DFT results

With r2SCAN, we obtain for the (11$\bar{2}$0) facet of MgZnSSe (P3m1) (6.0 Å thick film) an EA of 3.06 eV. With rev-vdW-DF2, we obtain for a 2D form of HfZrTiSe$_6$ (R3) (2 layers thick) (remark: doubtful) a DOS within ~0.2 eV of E$_F$ of 0.106 states/eV per atom. With SevenNet-l3i5 (machine-learned potential), we obtain for Na$_2$BaCdSb$_2$ (Pmc2$_1$) an atomic volume of 32.0 Å^3/atom. Calculations on Al₂GaInSb₄ (I4̄2m) with GW (G0W0 from PBE) yield a calculated band gap of 1.06 eV. With PBE, we obtain for the (001) facet of rock-salt TiN (8.4 Å thick film) a DOS within ~0.2 eV of E$_F$ of 0.552 states/eV per atom. Calculations on YGa2 (P6/mmm) with optB88-vdW (remark: doubtful: it includes the strain energy of another functional's geometry) yield a heat of formation of -0.67 eV per atom. In experiments on it, the formation enthalpy is -204.3 kJ/mol (powder, high-temperature direct synthesis calorimetry). Calculations on a 2D form of PbSnO$_2$ (P4mm) (3 layers thick) with HSE06@PBE yield a calculated direct gap E$_g$,dir of 0.962 eV. With PBEsol, we obtain for the (10-10) surface of PdNi (R-3m) (4.6 Å film) a DOS within ~0.2 eV of E$_F$ of 1.709 states/eV per atom, a spin polarization ratio near the Fermi energy of -72.87 % and a largest on-site spin moment of 0.891 Bohr magnetons. With PBEsol, we obtain for the (001) facet of TiGeSi (C2/c) (10.9 Å thick film) a DOS within ~0.2 eV of E$_F$ of 0.685 states/eV per atom. Calculations on Pb substituting for Ti in a sheet of Ti2Cl3Br3 (1 in 8) with r2SCAN+rVV10 (remark: doubtful: it includes the strain energy of another functional's geometry) yield an energy of substitution of 2.39 eV. Calculations on the (0001) facet of hcp Au (P6$_3$/mmc) (9.6 Å thick film) with LDA (remark: doubtful) yield a DOS within ~0.2 eV of E$_F$ of 0.299 states/eV per atom. With HSE06@PBE, we obtain for a film with its surfaces parallel to the (110) planes of PbSe (~13 Å thick, outermost Pb replaced by Ge) an EA of 4.56 eV.